## WS2, atomically thin sheet
PBE results
lattice constant a: 3.187 Å
vertical height h between the lowest and highest atoms: 3.143 Å

## monoclinic BiAs [C2/m, No. 12]
PBE results
lattice constant a: 8.139 Å
b lattice parameter: 4.201 Å
cell parameter along the c axis: 7.326 Å
density: 8.010 g/cm3
mean distance to the closest neighbouring atom: 2.719 Å
average distance from Bi to its 6 nearest neighbors: 3.202 Å

## monoclinic TiGeSi [C2/c, No. 15]
PBE results
lattice constant a: 4.934 Å
b lattice parameter: 8.468 Å
cell parameter along the c axis: 4.996 Å
density: 5.429 g/cm3
mean distance to the closest neighbouring atom: 2.589 Å
β (conventional cell): 119.4 deg

## tetragonal Mn2As [P4/nmm], Si substituting for As, 1 in 8
PBE results
lattice constant a: 3.597 Å
cell parameter along the c axis: 6.328 Å
average bond length at the dopant site (9 nearest neighbors): 2.437 Å
volume change per atom: -0.575 %

## LaCu2Si2 [I4/mmm], Ge substituting for Si, 1 in 10
r2SCAN results
lattice constant a: 4.162 Å
cell parameter along the c axis: 9.890 Å
average bond length at the dopant site (5 nearest neighbors): 2.502 Å
volume change per atom: 0.608 %

## monoclinic CaV2O6 [C2/m, No. 12]
PBE results
lattice constant a: 10.81 Å
b lattice parameter: 3.655 Å
cell parameter along the c axis: 7.247 Å
density: 2.808 g/cm3
mean distance to the closest neighbouring atom: 1.789 Å
β (conventional cell): 100.7 deg
measured: a = 10.049, b = 3.671, c = 7.033 Å (powder XRD, on the paper's own axes)

## hexagonal TiCrB4 [P6/mmm, No. 191]
r2SCAN results
lattice constant a: 3.022 Å
cell parameter along the c axis: 6.222 Å

## trigonal Zr2S3Se [P3m1, No. 156], As dopant on a S site (site 1 of 3), 16.7% As substitution
PBE+D3(BJ) results
lattice constant a: 3.636 Å
cell parameter along the c axis: 11.90 Å
average bond length at the dopant site (3 nearest neighbors): 2.750 Å
volume change per atom: -0.352 %

## monoclinic TiSe2O6 [P21/c, No. 14]
PBE results
lattice constant a: 4.894 Å
b lattice parameter: 8.473 Å
cell parameter along the c axis: 7.119 Å
measured: a = 4.741, b = 8.255, c = 6.755 Å (crystal structure determination, on the paper's own axes)

## tetragonal LuNi2B2C [I4/mmm, No. 139], Cu dopant on a Ni site, 25% Cu substitution
PBE results
lattice constant a: 3.472 Å
cell parameter along the c axis: 10.72 Å
average bond length at the dopant site (4 nearest neighbors): 2.166 Å
volume change per atom: 1.638 %

## monoclinic Li2In2SeS3 [C2, No. 5]
r2SCAN results
lattice constant a: 12.72 Å
b lattice parameter: 5.746 Å
cell parameter along the c axis: 5.807 Å

## monoclinic LaYNb2O8 [C2, No. 5], Mo dopant on a Nb site (site 2 of 2), 1 in every 4 substituted
PBEsol results
lattice constant a: 7.055 Å
b lattice parameter: 11.17 Å
cell parameter along the c axis: 5.086 Å
average bond length at the dopant site (4 nearest neighbors): 1.876 Å
volume change per atom: -0.305 %